When CsAgAu2Se2 in C2/m (C2/m order with 33% unlike pairs) is calculated with HSE06, the energy per atom referenced to the C2/m-ordered phase with 67% unlike pairs is 9.379 meV/atom.
We ran PBEsol on SrPtH4 in Immm, no. 71 and found that its harmonic average of the effective mass of holes over crystal directions is 0.422 m0, its VRH shear modulus G is 20.06 GPa, its VRH-averaged elastic modulus E is 52.18 GPa, its Poisson's ratio (Voigt–Reuss–Hill average) is 0.301 and its longitudinal sound velocity v_l (polycrystalline) is 3.235 km s⁻¹.
When In3GaAl2P6 in C222, no. 21 is calculated with SevenNet-l3i5 (machine-learned potential), the wavenumber of the lowest-lying optical phonon at the Brillouin zone centre (negative if imaginary) is 77.13 cm-1.
When MnGaGe in P4/nmm, no. 129 (spin-restricted) is calculated with r²SCAN (remark: doubtful), the energy relative to the FM-initialized state is 687.6 meV per Mn atom.
When NaLi2Rh3Te6 in R-3, no. 148 is calculated with r²SCAN, the calculated direct gap E_g,dir is 0.576 eV.
We ran rSCAN on Ni3Au3Sn2 in Pm (remark: doubtful: it includes the strain energy of another functional's geometry) and found that its formation energy per atom is 0.0 eV/atom.
We ran PBEsol+D3(BJ) on Li2MgCdP2 in P-4m2 and found that its harmonic average of the effective mass of holes over crystal directions is 0.286 m0.
We ran r²SCAN on In4P3Bi in I-42m, no. 121 and found that its stiffness matrix element C33 is 82.57 GPa, its stiffness matrix element C44 is 37.74 GPa, its Poisson's ratio (Voigt–Reuss–Hill average) is 0.288, its longitudinal sound velocity v_l (polycrystalline) is 4.161 km s⁻¹, its shear sound speed (polycrystalline) is 2.272 km s⁻¹ and its Debye temperature from elastic constants is 247.2 K.
When Sc2Se2Te in Immm, no. 71 (ε_biax = +1% in the (001) plane, all other strains zero) is calculated with PET-OMat-S (machine-learned potential), the strain energy is 2.097 meV/atom and the average in-plane stress (tensile positive) is 1.202 GPa.
When Ta6PdPt in Pm-3, no. 200 is calculated with EAM (force field), the volume per atom is 18 Å^3/atom.
When cobalt(III) oxyfluoride in P4_12_12, no. 92 (+−+− spin arrangement) is calculated with r²SCAN, the net spin moment is 0.0 μB/atom.
When CoNi2Si4 in R-3m, no. 166 is calculated with r²SCAN, the stiffness matrix element C33 is 337.9 GPa, the stiffness matrix element C44 is 114.4 GPa, the Poisson's ratio (Voigt–Reuss–Hill average) is 0.326, the longitudinal sound velocity v_l (polycrystalline) is 7.054 km s⁻¹, the shear sound speed (polycrystalline) is 3.586 km s⁻¹ and the Debye temperature from elastic constants is 512.9 K.
We ran PET-OMat-S (machine-learned potential) on Mo3MnAl2C2 in P3m1, no. 156 and found that its bulk modulus B is 174 GPa.
We ran PBEsol+DMFT on FePt3Ni12 in P4/mmm and found that its largest lasting magnetic moment of any d shell in the paramagnetic regime is 2.545 μB and its largest instantaneous d-shell magnetic moment is 2.759 μB.
When Pt5ZnP in P4/mmm, no. 123 (pressurized to 5 GPa) is calculated with r²SCAN, the calculated E_gap is 0.0 eV.
When indium(II) oxide in Immm, no. 71 is calculated with HSE06, the bulk modulus B is 99 GPa.
When Hf2NbMo3 in R-3m, no. 166 (biaxial ε_∥ = -2%, (0001) plane) is calculated with r²SCAN, the a-axis lattice constant is 5.244 angstrom, the unit cell dimension c is 13.59 angstrom, the mass density is 11.36 g/cc, the average nearest-neighbour interatomic distance is 2.793 angstrom, the shortest Nb nearest-neighbour distance is 2.724 angstrom and the distance from Nb to its farthest first-shell neighbor is 2.724 angstrom.
We ran PBEsol on Ge2SeTe in Cm, no. 8 (biaxial ε_∥ = -1.5%, (001) plane) and found that its volume per atom is 24 Å^3/atom.
When Hf2Sn2S7Se in P3m1, no. 156 is calculated with rVV10, the volume per atom is 24 Å^3/atom.
When Ag2CuSiSe4 in I-42m, no. 121 is calculated with SevenNet-0 (machine-learned potential), the stiffness matrix element C44 is 15.25 GPa, the Poisson's ratio (Voigt–Reuss–Hill average) is 0.401, the longitudinal sound velocity v_l (polycrystalline) is 3.510 km s⁻¹, the shear sound speed (polycrystalline) is 1.428 km s⁻¹ and the Debye temperature from elastic constants is 166.1 K.
We ran HSE06 on In3Ga4P4As3 in R3m, no. 160 (biaxial ε_∥ = -1.5%, (0001) plane) and found that its a-axis lattice constant is 4.010 angstrom, its mass density is 4.954 g/cc and its average nearest-neighbour interatomic distance is 2.438 angstrom.
When Ti3MnPd4 in P4/mmm, no. 123 (biaxial ε_∥ = -2.4%, (001) plane) is calculated with SG4, the calculated E_gap is 0.0 eV.
Measurements on CdTe (F-43m) find a shear modulus of 14.2 GPa and a Young's modulus of 38.1 GPa (literature aggregate value). When cadmium(II) telluride in P6_422, no. 181 is calculated with r²SCAN, the VRH shear modulus G is 18.56 GPa, the VRH-averaged elastic modulus E is 49.06 GPa, the stiffness matrix element C11 is 66.46 GPa, the stiffness matrix element C12 is 29.74 GPa and the stiffness matrix element C13 is 36.97 GPa.
When Ag5SbO4Se in P4/nmm, no. 129 is calculated with HSE06, the calculated direct gap E_g,dir is 1.173 eV.
We ran HSE06 on Mn4Rh4CoIr3Si4 in P-43m, no. 215 and found that its calculated E_gap is 0.0 eV.
When FePd3Au in Cmcm, no. 63 is calculated with PBEsol, the wavenumber of the lowest-lying optical phonon at the Brillouin zone centre (negative if imaginary) is 78.16 cm-1.
Measurements on Se (P3221) find a C33 of 76.1 GPa (trigonal, single crystal, 298 K), a C44 of 18.3 GPa (at room temperature, on a single crystal) and a Poisson's ratio of 0.27 (trigonal, isotropic value calculated from elastic data). We ran r2SCAN+D3(BJ) on gray elemental selenium and found that its stiffness matrix element C33 is 89.46 GPa, its stiffness matrix element C44 is 21.81 GPa and its Poisson's ratio (Voigt–Reuss–Hill average) is 0.262.
We ran PBEsol on Fe4IrCd5 in P4/mmm, no. 123 and found that its N(E) within ~0.2 eV of E_F is 0.809 states/eV per atom, its spin polarisation of the electronic states near the Fermi level is -59.03 % and its largest on-site spin moment is 2.553 μB.
In experiments on unstrained YN (Fm-3m), the band gap is 1.5 eV. When rock-salt YN in Fm-3m (+0.8% biaxial strain in the (110) plane) is calculated with revM06, the calculated E_gap is 2.7 eV.
When Fe3CoPt2 in P2/m (-2.4% biaxial strain in the (010) plane) is calculated with r²SCAN, the net spin moment is 1.9 μB/atom.
When La8Pd2Ag in C2/m is calculated with PET-MAD-S 1.6 (machine-learned potential), the volume per atom is 31 Å^3/atom.
When Sb7PS12 in Pm is calculated with SevenNet-0+D3(BJ) (machine-learned potential), the formation energy per atom is -0.4 eV/atom.